Calculated properties

Formula; Symmetry; System; Functional; Remark; Result; measured
Sr₂TiTaO₆; #87; -; PBEsol; -; "lattice constant a 5.588 Å; cell parameter along the c axis 7.950 Å"; -
ordered Hf₀.₅Ti₀.₅Si₂ (110) surface; #22; 8.4 Å film; r²SCAN; -; workfunction 4.10 eV; -
Li2Ag; R3m; (11-20) surface, 4.4 Å film; PBE; -; "average nearest-neighbor distance 2.655 Å; slab thickness between the outermost nuclei 3.815 Å; minimum distance between any two atoms 2.599 Å"; -
NbRh; #123; -; r²SCAN; -; "lattice constant a 2.850 Å; cell parameter along the c axis 3.851 Å; ρ_calc 10.40 g/cm³; average nearest-neighbor distance 2.787 Å; minimum distance between any two atoms 2.787 Å"; a = 2.842, c = 3.809 Å (diffraction)
Ta₃B₂; -; (100) slab, about 9 Å thick; PBE; -; DOS near EF (about ±0.2 eV) 0.525 states/eV per atom; -
MoSSe; P-6m2; neutral Se vacancy, 24-atom cell, from the pure elements; r2SCAN+rVV10; -; formation enthalpy 2.89 eV; -
Ge8S4Te3Se; Cm; -; PBE0@PBE; -; calculated band gap Eg 1.68 eV; -
ZrTi3Si4; Cmc21; neutral Zr vacancy, 32-atom cell, from the pure elements; PBE; -; formation enthalpy 3.39 eV; -
BaSeS3; P21/m; (100) surface, 21.7 Å film; PBEsol; -; "average nearest-neighbor distance 2.402 Å; slab thickness between the outermost nuclei 20.13 Å; minimum distance between any two atoms 2.175 Å"; -
In2SeS; R3m; sheet, 1 layer; LDA; doubtful; hole eff. mass (directional harmonic avg.) 3.410 m0; -
Ta2VC3; Immm; -; PET-OMat-S (machine-learned potential); -; lowest zone-centre optic mode frequency (negative when imaginary) 86.97 1/cm; -
Cr₂F₅; #15; neutral interstitial copper atom (Cuᵢ), 28-atom cell, Cr-rich; PBEsol; -; formation enthalpy 3.06 eV; -
Li₅Al₄; #164; -; SevenNet-0 (machine-learned potential); -; lowest zone-centre optic mode frequency (negative when imaginary) 100.1 1/cm; -
rock-salt SrSe; Fm-3m; -; PBEsol; -; mean atomic volume 29.9 A^3/atom; volume = 30.23 Å³/atom (diffraction)
GeFe₂O₄; #141; -; PBEsol; -; "DOS near EF (about ±0.4 eV) 0.459 states/eV per atom; near-EF spin polarization -98.84 %; maximum local spin moment 3.560 Bohr magnetons"; GeFe2O4 (Fd-3m): ordered moment = 4.05 μB (for Fe, 1.8 K, neutron powder diffraction)
zinc-blende AlAs; F-43m; Si substituting for As, 1 in 27; LDA; doubtful; "total magnetic moment per cell 0.000 Bohr magnetons; maximum local spin moment 0.000 Bohr magnetons"; -
HfPtS₂Se₂; #6; free-standing 2D crystal, 2 layers; r2SCAN+D3(BJ); -; electron effective mass 0.44 m0; -
HfSi; #194; -; PBEsol; -; DOS near EF (about ±0.2 eV) 0.340 states/eV per atom; -
Ti₅VC₆; #12; -; PET-OMat-S (machine-learned potential); -; compression modulus 254 GPa; -
CaCuP; #194; -; vdW-DF2; doubtful: the average over energy may be far from the value at the Fermi level itself, and can even change the other way; DOS near EF (about ±0.4 eV) 0.176 states/eV per atom; -
CdMnTe₂ (100) surface; #31; 4.6 Å film; PET-OMat-S (machine-learned potential); not the ground state; surface energy σ 0.21 J/m²; -
zeta-Nb₄C₃; -; -; PBE; doubtful: it includes the strain energy of another functional's geometry; enthalpy of formation -0.57 eV atom⁻¹; -
VPtSi (110) surface; #216; 6.2 Å film; RPBE; doubtful; "DOS near EF (about ±0.2 eV) 0.843 states/eV per atom; near-EF spin polarization -0.22 %; maximum local spin moment 1.922 Bohr magnetons"; -
TiVS₄; #164; neutral vanadium vacancy (Vac(V)), under -2.4% of biaxial strain in the (0001) plane, 24-atom cell; LDA; -; DOS near EF (about ±0.4 eV) 0.435 states/eV per atom; -